crystal	symmetry	functional	bulk modulus [GPa]	measured
Rb5NiO4	Pbca	r2SCAN+U	25	-
Zr7B10S2	P-3m1	r²SCAN	216	-
Cu3AsO3	I-43d	r2SCAN+U	23	-
Tl2Ba2Bi2Mg11F34	P-1	r²SCAN	59	-
stannous selenide	P63/mmc	r2SCAN+rVV10	50	SnSe (Pnma): bulk modulus 31 GPa (isothermal)
In2MoN4	Fd-3m	r2SCAN+rVV10	202	-
RbIrTaO6	Imm2	r²SCAN	114	-
ZrCuSiAs-type LaMnAsO	-	r²SCAN	73	-
Ba2InUS6	Pmn21	r²SCAN	50	-
IrPt	R-3m	r²SCAN	316	Ir0.5Pt0.5 (fcc solid solution, Fm-3m): bulk modulus 321 GPa (300 K, synchrotron XRD in diamond anvil cell)
FeRuP8	C2	r²SCAN	149	-
Be2Mn2Al3Rh5Se16	P2	r²SCAN	86	-
BaMg2WN4	P3121	r²SCAN	111	-
NdSbSe	Pnma	r2SCAN+rVV10	56	-
TiTc2Si	Fm-3m	r²SCAN	246	-
Ti3Ru3P2S	P-6	r2SCAN+rVV10	234	-
K3Na3Sc2In4O12	P-3m1	r²SCAN	106	-
Tl2SrTiS4	P21212	r2SCAN+rVV10	34	-
TeS	P3221	r2SCAN+D4	18	-
Cs2Te2S	Pnma	r2SCAN+rVV10	15	-
SrRhIrP2	P3221	r²SCAN	136	-
Pt2ThS4	I41/a	r2SCAN+D4	113	-
TiNi4H	Cmmm	r²SCAN	213	-
BaSrSi	F-43m	r2SCAN+rVV10	27	-